Compound & Symmetry & System & experimental value & Theory & Remark & Result \\
\hline
ordered Ta$_{0.4}$Nb$_{0.6}$C & R$\bar{3}$m, No. 166 & - & - & PET-OMAD-S (machine-learned potential) & - & shear modulus (VRH average) 142.0 GPa; VRH Young's modulus 365.3 GPa; elastic constant C$_{11}$ 466.8 GPa; elastic constant C$_{12}$ 174.9 GPa; elastic constant C$_{13}$ 215.1 GPa; elastic constant C$_{33}$ 419.8 GPa \\
CaS & P63/mmc & - & - & revPBE+D3(BJ) & - & total energy with respect to the NaCl-type structure 227.6 meV/atom \\
ordered SnS$_{0.25}$Se$_{0.75}$ & P4/mmm, No. 123 & - & - & PET-OMAD-S (machine-learned potential) & - & volume per atom 26 Å^3/atom \\
elpasolite InAgCs$_2$Cl$_6$ & - & - & volume = 28.68 Å³/atom (213 K, diffraction) & r²SCAN & - & volume per atom 29 Å^3/atom \\
15R-SiC & R3m, No. 160 & +1.5% biaxial strain parallel to (0001) & unstrained SiC (3C, F-43m): smallest direct gap = 6.0 eV (298 K) & PBEsol & - & calculated lowest direct band-gap energy E$_{dir}$ 3.125 eV \\
MgZnSSe & P3m1, No. 156 & - & - & PBE & - & mass density 3.562 g/cm³; mean NN distance 2.418 Å; lattice constant a 4.053 Å; lattice parameter c 6.578 Å; average distance from the Mg site to its 4 nearest neighbors 2.497 Å \\
FeCo$_2$PdB$_4$ & Pm, No. 6 & - & - & PBEsol & - & volume per atom 8 Å^3/atom \\
ordered Sn$_{0.25}$Si$_{0.75}$ & R3m, No. 160 & +0.75% biaxial strain parallel to (0001) & - & GFN1-xTB (tight binding) & - & volume per atom 25 Å^3/atom \\
Li$_2$Ag$_2$Sn$_2$Sb$_3$As & Fmm2, No. 42 & -2.4% biaxial strain parallel to (100) & - & PBE & - & E$_{strained}$ − E$_{unstrained}$ 6.762 meV/atom; average in-plane stress (tensile positive) -1.675 GPa \\
Na$_4$CuPdF$_8$ & P$\bar{1}$, No. 2 & +2.4% biaxial strain parallel to (001) & - & PBEsol & - & volume per atom 13 Å^3/atom \\
ZnF$_2$ & Pbcn, No. 60 & - & ZnF2 (P42/mnm): Debye temperature = 280 K (effective value from Lamb-Mössbauer factor, 67Zn Mössbauer recoil-free fraction); ZnF2 (rutile, P42/mnm): shear modulus = 39.37 GPa (296 K, Hill average from single-crystal elastic constants, ultrasonic pulse), Poisson's ratio = 0.341 (298 K, Hill average of single-crystal constants, ultrasonic pulse), longitudinal speed of sound = 5.737 km/s (298 K, Hill average of single-crystal constants, ultrasonic pulse), transverse speed of sound = 2.82 km/s (296 K, isotropic Hill average from single-crystal elastic constants, ultrasonic pulse) & revPBE+D3 & - & shear modulus (VRH average) 23.31 GPa; VRH Young's modulus 64.94 GPa; Poisson's ratio (Voigt–Reuss–Hill average) 0.393; longitudinal sound velocity v$_l$ (polycrystalline) 5.172 km/s; polycrystalline shear wave velocity 2.174 km/s; Θ$_D$ (elastic) 323.4 K \\
HfSSe & P-3m1 & P-3m1 order with 12% unlike pairs & - & r²SCAN & doubtful: it includes the strain energy of another functional's geometry & energy per atom referenced to the P3m1-ordered phase with 25% unlike pairs -0.057 meV/atom \\
ordered Sn$_{0.25}$Ge$_{0.75}$Te & Cm, No. 8 & - & - & PET-OMAD-S (machine-learned potential) & - & volume per atom 27 Å^3/atom \\
PbSi$_3$C & C2/m, No. 12 & P = 2 GPa & - & rev-vdW-DF2 & - & lattice constant a 11.13 Å; unit-cell parameter b 3.086 Å; lattice parameter c 11.70 Å; mass density 5.643 g/cm³; mean NN distance 2.100 Å; distance from carbon to the closest atom in its first coordination shell 1.557 Å \\
K$_{2}$MoO$_{6}$Ti & P4/mmm, No. 123 & - & - & PET-OMat-S (machine-learned potential) & - & elastic constant C$_{44}$ 96.03 GPa; Poisson's ratio (Voigt–Reuss–Hill average) 0.216; longitudinal sound velocity v$_l$ (polycrystalline) 8.243 km/s; polycrystalline shear wave velocity 4.961 km/s; Θ$_D$ (elastic) 705.6 K \\
Ba$_2$ZrTiO$_6$ & Pmm2, No. 25 & - & - & AM05 & - & average electron effective mass 0.67 m₀ \\
RbScTi2O6 & I-42m & - & - & PBE & - & average electron effective mass 1.33 m₀ \\
cobalt pentlandite (Co$_9$S$_8$) & - & ε$_{biax}$ = +1.5% in the (110) plane, all other strains zero & - & PBEsol & - & density of states within about 0.4 eV of the Fermi energy 0.432 states/eV per atom; E$_{strained}$ − E$_{unstrained}$ 6.001 meV/atom; average in-plane stress (tensile positive) 4.914 GPa \\
marcasite-type RuAs$_2$ & Pnnm, No. 58 & - & - & MACE-MPA-0 (machine-learned potential) & without LO-TO splitting & highest-frequency Γ mode without LO–TO splitting 262 cm^-1 \\
Cd2TeS & P4/mmm & - & - & rev-vdW-DF2 & - & volume per atom 25 Å^3/atom \\
GeSn$_4$C & Cm, No. 8 & - & - & PET-MAD-S 1.6 (machine-learned potential) & - & volume per atom 26 Å^3/atom \\
HgAs$_2$O$_6$ & P$\bar{3}$1m, No. 162 & +0.75% biaxial strain parallel to (0001) & unstrained HgAs2O6 (P-31m): volume = 11.28 Å³/atom (293 K, diffraction) & PBEsol & - & volume per atom 12 Å^3/atom \\
ordered Sb$_2$Se$_{0.5}$Te$_{2.5}$ & Cm, No. 8 & P = 3 GPa & - & PET-MAD-S 1.6+D3(BJ) (machine-learned potential) & - & volume per atom 29 Å^3/atom \\
Au2In & P63/mmc & - & - & PET-OMat-S (machine-learned potential) & without LO-TO splitting & highest-frequency Γ mode without LO–TO splitting 134 cm^-1 \\